Cd6SeTe5 in Pmm2; HSE06; theoretical band gap: 1.36 eV
ordered NaBeP0.5As0.5 in P-6m2; rSCAN; theoretical band gap: 1.52 eV
GeC7 in P-43m; HSE12+SOC; theoretical band gap: 3.83 eV
CrMo2Fe6Si3 in Immm; optPBE-vdW; theoretical band gap: 0.00 eV
anatase TiO2, -1% biaxial strain in the (100) plane; vdW-DF2; theoretical band gap: 2.05 eV [experiment: unstrained TiO2 (anatase, I41/amd): band gap 3.2 eV (bulk)]
La3NOSeS in Cm; PBEsol; theoretical band gap: 1.75 eV
TaW3 in P4/nmm; HSE06; theoretical band gap: 0.00 eV
ZrTi2CuCd2 in I4/mmm; HSE06; theoretical band gap: 0.00 eV
η-Hf3N2, at 4.5 GPa; PBEsol; theoretical band gap: 0.00 eV
ordered GaSb0.75P0.25 in P-43m, -1.5% uniaxial strain along [111]; HSE06; theoretical band gap: 0.47 eV
W2TiSiC4 in P3m1, +1% biaxial strain in the (0001) plane; LDA; theoretical band gap: 0.00 eV
Na2CsNbO4 in I-42m; PBEsol; theoretical band gap: 3.92 eV
InB3As4 in R3m, at 10 GPa; GFN1-xTB (tight binding); theoretical band gap: 0.00 eV
HfFeCoGa in F-43m; PBEsol; theoretical band gap: 0.00 eV
zincblende Si0.5Ge0.5; TASK; theoretical band gap: 1.11 eV [experiment: Si0.5Ge0.5 (alloy, amorphous): optical gap 1.45 eV (film, hydrogenated a-Si,Ge:H, about 50 at.% Ge, glow discharge, Tauc plot)]
Al6PSb5 in P3m1; PBEsol (remark: doubtful: the gap is so narrow that the bands may be crossed or inverted); theoretical band gap: 0.12 eV
2H-NbS2 in P63/mmc, +6.75% shear strain between [1-100] and [0001]; LAK; theoretical band gap: 0.00 eV [experiment: unstrained NbS2 (P63/mmc): band gap 0 eV (a metal, no gap)]
Mg5ZnO6 in P-4m2, at 1.5 GPa; PBEsol+D3(BJ); theoretical band gap: 2.48 eV
MgGeN2 in R-3m; r2SCANh; theoretical band gap: 3.75 eV [experiment: MgGeN2 (Pna21): band gap 4.28 eV (film, optical transmittance)]
CaZnAgIn in F-43m; HSE06; theoretical band gap: 0.00 eV
InCu2Bi in Pm, at 8 GPa; HSE06; theoretical band gap: 0.00 eV
Li4ZrS4 in I-42m; HSE06; theoretical band gap: 3.92 eV
GeS2 in P42/nmc, +3.6% shear strain between [100] and [001]; DD-RSH-CAM; theoretical band gap: 2.76 eV [experiment: unstrained GeS2 (phase not stated): band gap 3.4 eV]
Cs4Sn3PbSb4 in P3m1, -2.4% biaxial strain in the (10-10) plane, other dimensions held; r2SCAN+rVV10; theoretical band gap: 0.41 eV